Calculated properties

When Pb4PrTe5 (R-3m, rhombohedral) is calculated with r²SCAN (remark: 4f moments left out), the net moment is 0.0 μB per atom.
We ran r²SCAN on LuMgCo4 (F-43m) and found that its energy of formation is -0.1 eV per atom.
We ran r²SCAN on Al2Tc (P6_422, hexagonal) and found that its volume is 14 Å³ per atom.
We ran r2SCAN+rVV10 on Na2P3 (Fmmm, orthorhombic) and found that its volume is 22 Å³ per atom.
We ran r2SCAN+rVV10 on NaH2BCO5 (P-1, triclinic) and found that its energy of formation is -1.7 eV per atom.
We ran HSE06 on BaFS (C2/m, monoclinic) and found that its computed band gap is 3.6 eV. In experiments on it, the band gap is 2.7 eV (optical reflectance).
We ran r2SCAN+rVV10 on BaTe2Tl2 (R-3m, rhombohedral) and found that its density is 6.97 g/cm³, its energy above competing phases is 19 meV/atom and its cohesive energy is 3.42 eV/atom.
We ran r²SCAN on B3FeZr2 (P6_3/mmc, hexagonal) (remark: the magnetic order is undecided) and found that its largest atomic moment is 2.44 μB, its magnetisation is 0.23 T, its size of the spin polarisation at Fermi level is 4 % and its lead of parallel spins over the best other order is 7 meV per magnetic atom.
When Fe2LiMoO6 (R3, rhombohedral) is calculated with r²SCAN, the density is 5.08 g/cm³, the energy above competing phases is 89 meV/atom and the cohesive energy is 5.24 eV/atom.
We ran HSEsol on Ga2S2Te (I4_1md, tetragonal) and found that its computed band gap is 3.0 eV.
When BiLaO6Ra2 (R3, rhombohedral) is calculated with r²SCAN, the net moment is 0.0 μB per atom.
We ran PBE on Co2Fe3MnSi2 (P-4m2, tetragonal) and found that its net moment is 1.1 μB per atom.
We ran r2SCAN+U fit to orders, mean field on ilmenite-type MnNiO3 (R-3, rhombohedral) (transition: Curie) and found that its mean-field Curie temperature by the fit to orders is 307 K.
When CoCl2 (I41/amd) is calculated with r2SCAN+rVV10, the volume is 20 Å³ per atom. Measurements on CoCl2 (R-3m) find a volume of 21.09 Å³/atom (diffraction).
When LiCaC2N (R3m) is calculated with r2SCAN+rVV10, the net moment is 0.0 μB per atom.
When Ca2HfO4 (Pbam, orthorhombic) is calculated with HSE06, the computed least direct gap is 5.48 eV.